r²SCAN gives AuSbO₂ (space group R3̄m) (-2% biaxial strain in the (0001) plane) a unit-cell edge length a of 3.540 Å, a density of 8.631 g/cm^3, a shortest center-to-vertex distance in the Sb coordination polyhedron of 2.311 Å, a longest Sb–X distance (X = first-shell neighbor) of 2.311 Å and an ε⊥ (normal to the (0001) plane) of 2.001 %. SCAN predicts that ordered Ga₀.₂Al₀.₈Sb (space group I4̄m2) has a calculated direct band gap of 1.057 eV. Experiment gives Ga0.2Al0.8Sb (alloy, F-43m) a band gap of 1.49 eV (300 K, cast ingot, p-type 8.6e17 to 2.8e18 cm-3, optical). PBEsol predicts that Ta₂Sr₂O₇ (space group Cmc2₁) (+3% biaxial strain in the (001) plane) has an electron effective mass m* of 0.76 m₀. LDA predicts that CuCaSb₂ (space group P4/nmm) has a density of states N(E) averaged over approximately EF ± 0.2 eV of 0.447 states/eV per atom. PBEsol gives ordered Mg₀.₅Hg₀.₅S (space group Cm) (-1% biaxial strain in the (001) plane) a ΔE vs. the undeformed cell of 0.967 meV per atom and a ⟨σ∥⟩ (tension positive) of -0.627 GPa. r²SCAN gives GaAl4As2Sb3 (space group I-4m2) an average volume per atom of 26.8 A^3/atom. r²SCAN gives Ga₄NiLa₂Ge₂ (space group I4/mmm) a density of states N(E) averaged over approximately EF ± 0.2 eV of 0.458 states/eV per atom. MACE-MPA-0 (machine-learned potential) gives Ni₅CrP (space group P4/mmm) a C44 of 94.35 GPa, a ν_VRH of 0.307, a polycrystalline longitudinal sound velocity of 6.243 km s⁻¹, a speed of sound (shear waves, polycrystal) of 3.292 km s⁻¹ and a Debye temperature derived from elastic moduli of 484.5 K. PBEsol+DMFT predicts that Rh₂SrBaO₆ (space group P3m1) (+3.6% biaxial strain in the (0001) plane, other dimensions held) has a largest long-lived d-shell local moment in the paramagnetic state of 0.347 μ_B, a highest instantaneous on-site magnetic moment of the d electrons of 1.394 μ_B and a quasiparticle mass renormalisation of 1.251. WC predicts that In₂CoFe₄ (space group R3̄m) has a magnetic moment of 1.43 μB per atom. vdW-DF-cx predicts that Pd₃CoFe₄ (space group P4/mmm) has a magnetic moment of 1.78 μB per atom. PBEsol gives InB₃N₄ (space group Cm) an average volume per atom of 10.2 A^3/atom. WC predicts that Ni₆Pt₂LaCaB₂ (space group P6/mmm) has a calculated energy band gap of 0.00 eV. HSE06+D3 gives α-V₂O₅ a calculated direct band gap of 3.895 eV and a median optical transition energy of 7.785 eV. When V2O5 (Pmmn) is measured, the smallest direct gap is 2.3 eV (powder, diffuse reflectance). GW (G0W0 from HSE06) predicts that CdAg₂GeTe₃Se (space group Cm) has a calculated direct band gap of 0.661 eV. SevenNet-0 (machine-learned potential) predicts that HgAg₂GeSe₄ (space group Pmn2₁) has an average volume per atom of 27.7 A^3/atom.